DFT results

With LDA, we obtain for Zn2SO4 in P2/c (-1.5% biaxial strain in the (001) plane) a direction-averaged hole mass m$_{h}$ (harmonic mean) of 0.623 m₀, an E(ε) − E(0) of 1.700 meV/atom and an average in-plane stress (tensile positive) of -1.346 GPa.
Calculations on FeNiB in Amm2 with MACE-MPA-0 (machine-learned potential) yield a modulus of rigidity (Hill average) of 110.9 GPa, an E$_{VRH}$ of 285.6 GPa, a Poisson's ratio ν$_{H}$ in the Hill approximation of 0.288, a polycrystalline P-wave velocity of 6.941 km s⁻¹, a shear sound speed (polycrystalline) of 3.787 km s⁻¹ and a Θ$_{D}$ (elastic) of 605.1 K.
With r2SCAN+D3(BJ), we obtain for Hg2ClI in I4mm (+2% uniaxial strain along [110]) an E(ε) − E(0) of 0.975 meV/atom and a uniaxial tensile stress (negative in compression) of 0.543 GPa.
Calculations on Fe$_{2}$Co$_{4}$InSb in R$\bar{3}$m with MACE-MPA-0 (machine-learned potential) yield a V/N of 13.3 A^3/atom.
With PBEsol, we obtain for GaAlSb2 in R3m (+1.2% biaxial strain in the (0001) plane) a lowest optical phonon frequency at Γ (imaginary shown as negative) of 43.73 1/cm.
With PBEsol, we obtain for Pb$_{2}$TiHfO$_{6}$ in Amm2 (remark: without LO-TO splitting) a highest optical phonon frequency at Γ of 792 1/cm.
Calculations on Zn$_{2}$HgS$_{2}$Se in P3m1 with PBEsol yield a V/N of 22.2 A^3/atom.
With PBEsol, we obtain for RbPb$_{2}$I$_{5}$ in I4/mcm (+1.5% equibiaxial strain in (110)) an E(ε) − E(0) of 1.690 meV/atom and an average in-plane stress (tensile positive) of 0.467 GPa.
Calculations on klockmannite CuSe in P63/mmc (-0.75% biaxial strain in the (0001) plane) with PBE yield a V/N of 20.4 A^3/atom. Experiment gives unstrained CuSe (P63/mmc) a volume of 19.31 Å³/atom (diffraction).
Calculations on In$_{2}$GaPSb$_{2}$ in I$\bar{4}$m2 (ε = +2% along [001], all other strain components zero) with PBEsol (remark: without LO-TO splitting) yield a highest optical phonon frequency at Γ of 279 1/cm.
With PBEsol, we obtain for Mn$_{2}$ZnAl in P4/mmm an E$_{form}$ of -0.07 eV/atom.
Calculations on Ag$_{4}$MnAuO$_{5}$ in Cmcm with PBE+U yield a net magnetic moment μ of 0.00 μB per atom.